DFT results

With r²SCAN+rVV10, we obtain for O4SnW (C2/c) a density of 7.10 g/cc, an energy above the convex hull of competing phases of 87 meV atom⁻¹ and a crystal binding energy relative to isolated atoms of 5.86 eV atom⁻¹.
With r²SCAN+rVV10, we obtain for the (013) surface of CsInBiSb3 (Pnma) a surface energy per unit area of 0.50 J m-2.
Calculations on Sc5Se6 (C2/m) with r2SCAN meta-GGA yield a density of 4.84 g/cc, an energy above the convex hull of competing phases of -23 meV atom⁻¹, a crystal binding energy relative to isolated atoms of 5.15 eV atom⁻¹ and a N(EF) of 0.48 per eV per atom.
Calculations on Co2MnSn (Fm-3m) with r2SCAN meta-GGA yield a magnetization M of 1.30 μB per atom. In experiments on it, the saturation moment per atom is 1.27 μB (saturation magnetisation).
With r2SCAN meta-GGA, we obtain for Hf3N4Sc (Cmmm) a formation energy of -2.01 eV atom⁻¹.
With r²SCAN+rVV10, we obtain for AgGe2SbTe4 (R3m) a bulk modulus K of 47 GPa.
With r2SCAN meta-GGA, we obtain for O20YZr9 (P1) a theoretical Kane energy at the minimum direct band gap of 0.02 eV.
Calculations on OV (Pmmn) (gap: own, wavelength: 589, thickness: 500) with r²SCAN+U with independent particles and r²SCAN+U's gap, at 589 nm yield an index of refraction at λ = 589 nm (if hν is below the direct bandgap) of 2.56 and a birefringence Δn at 589 nm for a photon energy below the direct gap of 0.148.
Calculations on Mo4Na3O12 (Im-3) with r2SCAN meta-GGA yield a shear modulus of 102 GPa and a Young's modulus of 250 GPa.
Calculations on Cu6HfO8 (Fm-3m) (temperature: 300, grain: 50) with Boltzmann equation in PET-OMat, on a structure that the potential relaxed and DFT didn't yield a ratio of coherences' conductivity κC to total lattice thermal conductivity at room temperature (Boltzmann equation, machine-learned force field) of 3.61 %, a MLIP-BTE ratio of four-phonon to total scattering for heat-conducting modes at room temperature of 5.9 %, a phonon mean free path at 50% cumulative lattice thermal conductivity at room temperature (BTE, machine-learning potential) of 61.2 nm, a 300 K lattice thermal conductivity (LTC) along a from the Peierls–Boltzmann equation using a machine-learned potential of 8.40 W/mK, a MLIP-based phonon thermal conductivity in the b direction at room temperature from Boltzmann transport theory of 8.40 W/mK and a c-axis κ_lat at room temperature from Boltzmann transport with a machine-learned force field of 8.40 W/mK.
With r2SCAN meta-GGA, we obtain for MgCuSn (F-43m) a shear modulus of 41 GPa and a Young's modulus of 104 GPa.
Calculations on the Cu2GaP3S3Si2Zn (160) surface (P2) with r²SCAN+rVV10 (remark: may be polar) yield a surface energy per unit area of 0.97 J m-2.